DFT results

HSE06 predicts that Ge₂SiC (P4̄m2) has a calculated VBM–CBM gap of 0.00 eV.

PBEsol+DMFT gives ZnRuGa (Pmmm) a calculated VBM–CBM gap of 0.00 eV.

HSE06 predicts that CaIn₂PbI₃Br₃ (P1) has a calculated VBM–CBM gap of 3.47 eV.

DD-r2SCANH+SOC predicts that Pb₃Ga₃Ge₂SbO₁₄ (P321) has a calculated VBM–CBM gap of 4.55 eV.

rVV10 gives ordered Sn₀.₅Ge₀.₅S₀.₂₅Te₀.₂₅Se₀.₅ (Pm) a calculated VBM–CBM gap of 0.74 eV.

B3PW91 gives AgCuHgSiS₄ (I4̄) a calculated VBM–CBM gap of 1.82 eV.

optB86b-vdW predicts that LaPtNAs (P4/nmm) has a calculated VBM–CBM gap of 0.00 eV.

rMGGAC gives Al₄SiC₄ (P6₃mc) (+3% axial strain in the [11̄00] direction) a calculated VBM–CBM gap of 1.46 eV. Experiment gives unstrained Al4SiC4 (hexagonal, P63mc) a band gap of 2.4 eV (single crystal, UV-Vis-NIR transmittance).